Calculated properties

- Mo3Fe3Ge2 (R32): DFT (PBEsol) formation enthalpy 0.0 eV/atom
- zinc-blende GaN (F-43m), +0.75% uniaxial strain along [111]: Stillinger-Weber (force field) E_strained − E_unstrained 0.622 meV/atom, uniaxial stress σ (positive in tension) 2.346 GPa
- HfTiMoPt (P4mm): hybrid DFT (HSE06) DOS within ~0.2 eV of EF 0.487 states/eV per atom, ⟨vF⟩ 4.991 10⁵ m/s
- W3Te2S4 (P1): MACE-MPA-0 (machine-learned potential) (remark: doubtful: it includes the strain energy of another functional's geometry) formation energy referenced to the R3m phases of WS2 and WTe2 62.11 meV/atom
- PtTeS (P3m1): rev-vdW-DF2 mean atomic volume 22 Å³ per atom
- BaAsO3 (Fm-3m): DFT (PBEsol) CBM effective mass 0.24 m0
- ZnSnBaSb2 (Cmc21): hybrid DFT (HSE06) (remark: without LO-TO splitting) top zone-centre optical mode 153 cm-1
- BaSr2As2 (P-3m1): DFT (PBEsol) average high-frequency dielectric constant 7.698, polarization-averaged long-wavelength refractive index 2.775
- Al9NbTaW (Fmm2): r²SCAN+SOC formation enthalpy -0.3 eV/atom
- Cs2AgBiBr6 (caesium silver bismuth bromide) (Fm-3m), under 2 GPa pressure: DFT (PBEsol) (remark: without LO-TO splitting) top zone-centre optical mode 196 cm-1; vs experimental value: Cs2AgBiBr6 (Fm-3m): highest zone-centre phonon 177 cm⁻¹ (by Raman spectroscopy, on a single crystal)
- Sn3HfS3Se5 (P3m1), ε_[11-20] = +0.5%, uniaxial: HSE06+D3(BJ) computed band gap 1.1 eV
- Cd3BeS4 (I-42m): GW (G0W0 from HSE06) computed lowest direct band-gap energy E_dir 3.089 eV